First-principles data

In2SeS, sheet / DFT-LDA (remark: without LO-TO splitting) / highest phonon wavenumber at q = 0 (without LO–TO splitting) 286 1/cm
Cd<sub>3</sub>S<sub>4</sub>Zn (space group P-43m), under 3 GPa / r²SCAN / volume 22.7 Å³/atom
O<sub>3</sub>SnZn (space group R3m), (0001) plane strained biaxially by +1.2% / DFT-LDA (remark: without LO-TO splitting) / highest phonon wavenumber at q = 0 (without LO–TO splitting) 583 1/cm
GaInSSe (space group Pm), under uniaxial strain of +1.5% in the [100] direction, other dimensions fixed / PBE+D3(BJ) / hole effective mass m<sub>h</sub>* harmonically averaged over directions 0.225 m₀ / ΔE vs. the undeformed cell 1.294 meV/atom / σ (uniaxial, tension positive) 1.192 GPa
CdSe<sub>2</sub>Zn (space group P3m1) / HSE06@PBE / computed VBM–CBM gap 1.58 eV; vs expt.: CdSe2Zn (alloy, F-43m): band gap 2.1 eV (experimental value quoted from Adachi's 2009 compilation)
Co<sub>2</sub>Ni<sub>3</sub>Si<sub>10</sub> (space group R-3m) / PET-OMat-S (machine-learned potential) / volume 13.0 Å³/atom
NbTa (space group Cmmm) / GGA-PBE / total density of states (TDOS) at E<sub>F</sub> 1.418 states/eV per atom / mean Fermi velocity ⟨v<sub>F</sub>⟩ 5.384 10⁵ m/s / modulus of rigidity (Hill average) 49.38 GPa / Hill-averaged Young's modulus 135.8 GPa / Poisson's ratio (Voigt–Reuss–Hill average) 0.375 / polycrystalline longitudinal sound velocity 4.454 km s⁻¹
Tm2SmNi4Ga4 (space group Immm) / GGA-PBE / volume 17.1 Å³/atom
BiLiO<sub>12</sub>V<sub>4</sub> (space group P-1), under 5 GPa / PBE0 / computed minimum direct band gap 3.166 eV
B27 SiTi, ε_[010] = +1.6%, uniaxial / LAK / mean density of states in a window of roughly ±0.2 eV centred on E<sub>F</sub> 0.261 states/eV per atom
Ge<sub>5</sub>Si<sub>4</sub>Zr (space group I-4m2) / r2SCAN+rVV10 (remark: doubtful: it includes the strain energy of another functional's geometry) / formation enthalpy 0.14 eV/atom
NbO<sub>4</sub>Zr (space group P-4m2) / GGA-PBE / formation enthalpy -2.87 eV/atom
Hg<sub>3</sub>SSe<sub>2</sub>TeZn (space group Pm), (001) plane strained biaxially by -1% / AM05 / volume 28.0 Å³/atom
Ga<sub>4</sub>MgO<sub>8</sub>Zn (space group F-43m) / HSE06@PBE / computed VBM–CBM gap 4.62 eV; vs expt.: Zn0.5Mg0.5Ga2O4 (alloy, spinel, Fd-3m): optical gap 4.75 eV (single crystal, optical absorption)
AlGa<sub>2</sub>GdO<sub>6</sub> (space group Cm) / MACE-MPA-0 (machine-learned potential) / modulus of rigidity (Hill average) 42.69 GPa / Hill-averaged Young's modulus 114.8 GPa / Poisson's ratio (Voigt–Reuss–Hill average) 0.344 / polycrystalline longitudinal sound velocity 5.570 km s⁻¹ / speed of sound (shear waves, polycrystal) 2.717 km s⁻¹ / Debye temperature from elastic wave velocities 396.4 K
CaHfO3 (space group Pm-3m), on the lattice of CaTiO3 / GGA-PBE / average electron effective mass 0.46 m₀
CdH<sub>4</sub>Pb (space group P4/mmm) / optB88-vdW / mean density of states in a window of roughly ±0.2 eV centred on E<sub>F</sub> 0.110 states/eV per atom
NiPt (space group R-3m) / GGA-PBEsol / formation enthalpy -0.04 eV/atom; vs expt.: NiPt (P4/mmm): formation enthalpy -19 kJ/mol (298 K, calorimetry)
CdPbSe<sub>6</sub>W<sub>6</sub> (space group P-6) / PET-OMat-S (machine-learned potential) / K<sub>0</sub> 43 GPa
O<sub>5</sub>TiW (space group I4mm), under 20 GPa / GGA-PBE (remark: doubtful) / minimum first-shell distance around O 1.732 Å
bcc Fe (space group Im-3m) / DFT-LDA / mean density of states in a window of roughly ±0.2 eV centred on E<sub>F</sub> 0.976 states/eV per atom / mean Fermi velocity ⟨v<sub>F</sub>⟩ 4.102 10⁵ m/s / spin polarization near the Fermi level 43.89 % / maximum site-projected spin moment 2.117 μ_B; vs expt.: ordered moment 2.18 μB (for Fe, net of 3d and 4s parts, neutron diffraction)
N<sub>2</sub>NbTa (space group Pmm2), (001) plane strained biaxially by +1% / GGA-PBE (remark: doubtful) / mean density of states in a window of roughly ±0.2 eV centred on E<sub>F</sub> 0.053 states/eV per atom
BrF<sub>6</sub>Rb (space group R-3), in the unit cell of CsBrF<sub>6</sub> / PBE0@PBE / computed minimum direct band gap 6.139 eV
ε-In<sub>2</sub>S<sub>3</sub>, (0001) plane strained biaxially by +0.8% / WC (remark: doubtful: the gap is so narrow that the bands may be crossed or inverted) / computed minimum direct band gap 0.277 eV; vs expt.: unstrained In2S3 (β, I41/amd): smallest direct gap 2.0 eV (300 K, optical)